## InC$_{2}$N$_{3}$ (space group Ama2)
optB86b-vdW results
theoretical energy gap: 1.82 eV

## HgIn (space group P-6m2)
r2SCAN results
ΔE$_{f}$: 0.01 eV/atom

## ordered Ba$_{0.5}$Sr$_{0.5}$TiO$_{3}$ (space group Pmm2)
DD-r2SCANH with spin-orbit coupling results
theoretical energy gap: 3.96 eV
experiment: Ba0.5Sr0.5TiO3 (alloy, Pm-3m): optical gap 3.05 eV (film, spin-coated at 5500 rpm on Si, annealed at 850 C, Tauc plot from reflectance)

## Ca$_{3}$Sb$_{5}$AsO$_{18}$ (space group P321)
r2SCAN results
ρ$_{calc}$: 5.46 g/cm³
formation energy ΔE$_{cp}$ relative to the most competing phases: 62 meV/atom
cohesive energy (E$_{coh}$): 4.69 eV/atom

## KBeB3N4 (space group Pmm2)
r2SCAN results
formation energy ΔE$_{cp}$ relative to the most competing phases: -6 meV/atom

## MgCr$_{4}$SiB$_{4}$ (space group Cmmm)
r2SCAN results
mean atomic volume: 9.5 Å³/atom

## RuIr3B (space group P3m1)
r2SCAN results
ρ$_{calc}$: 18.07 g/cm³
formation energy ΔE$_{cp}$ relative to the most competing phases: 73 meV/atom
cohesive energy (E$_{coh}$): 6.86 eV/atom
total density of states (TDOS) at E$_{F}$: 0.65 per eV per atom

## NbMo2Al (space group P42/mmc)
PBEsol results
ΔE$_{f}$: -0.23 eV/atom

## TlCaCl3 (space group Pnma)
r2SCAN+rVV10 results
remark: without LO-TO splitting
highest optical phonon frequency at Γ: 266 cm-1

## antifluorite Be2B (space group Fm-3m)
anisotropic Eliashberg theory in PBEsol results
anisotropic Eliashberg T$_{c}$: 6.3 K

## HfZrN$_{2}$Se (space group P-3m1), temperature: 300
Boltzmann equation in PET-MAD, on a structure that the potential relaxed and DFT didn't results
relative weight of the Wigner coherence term in κ$_{lat}$ at 300 K (BTE with an ML interatomic potential): 2 %
Γ$_{4ph}$/Γ$_{total}$ of heat-carrying modes (300 K, BTE, ML potential): 9 %
κ-weighted median phonon MFP (MLIP, BTE, 300 K): 20.0 nm

## Zr2Se3 (space group C2/c)
r2SCAN results
ΔE$_{f}$: -1.54 eV/atom

## BaS$_{3}$ (space group P-42$_{1}$m)
r2SCAN+rVV10 results
remark: without LO-TO splitting
highest optical phonon frequency at Γ: 468 cm-1

## Al$_{2}$GeI$_{2}$ (space group I-4m2), temperature: 300, bands: hse06, carriers: holes, doping: 19
derived from HSE06 and from r2SCAN's bands fitted to HSE06's (with spin-orbit coupling) results
theoretical band gap in the presence of spin-orbit coupling: 2.04 eV

## KICl2 (space group Pbca)
a fit to the RPA's screening (on r2SCAN's bands) results
inverse screening radius: 1.21 Å⁻¹

## hexagonal La$_{2}$O$_{2}$S
r2SCAN with independent particles and G0W0's gap results
independent-particle electronic dielectric constant: 4.27
experiment: electronic permittivity 4.67

## ZrSnSe$_{4}$ (space group Cmc2$_{1}$)
r2SCAN+rVV10 results
static dielectric constant: 12.3

## LiScAl$_{6}$ (space group Fm-3m)
PBEsol with the coupling to phonons results
Sommerfeld constant γ: 8.26 mJ/(mol K²)

## BaNi$_{2}$Ge$_{2}$ (space group I4/mmm)
r2SCAN+rVV10 results
mean atomic volume: 19.9 Å³/atom

## RuIrBeB$_{2}$ (space group I4mm)
r2SCAN+rVV10 results
mean atomic volume: 9.7 Å³/atom

## SrGa$_{2}$Al$_{2}$ (space group I4/mmm)
r2SCAN+rVV10 results
ρ$_{calc}$: 4.50 g/cm³
formation energy ΔE$_{cp}$ relative to the most competing phases: -34 meV/atom
cohesive energy (E$_{coh}$): 3.54 eV/atom
total density of states (TDOS) at E$_{F}$: 0.27 per eV per atom

## YBr$_{3}$(ClO$_{2}$)$_{2}$ (space group P-1)
r2SCAN+rVV10 results
mean atomic volume: 20.2 Å³/atom

## Th$_{2}$Cu (space group I4/mcm)
r2SCAN+rVV10 results
ρ$_{calc}$: 11.67 g/cm³
formation energy ΔE$_{cp}$ relative to the most competing phases: 10 meV/atom
cohesive energy (E$_{coh}$): 5.69 eV/atom
total density of states (TDOS) at E$_{F}$: 1.07 per eV per atom

## YCuAl (space group P-62m)
PBEsol results
fully quasi-harmonic average linear thermal expansivity at 300 K using the PBEsol functional: 13.2 ppm/K
PBEsol thermal expansion mode cancellation ratio −α$_{neg}$/α$_{pos}$ at 300 K: 0.0 %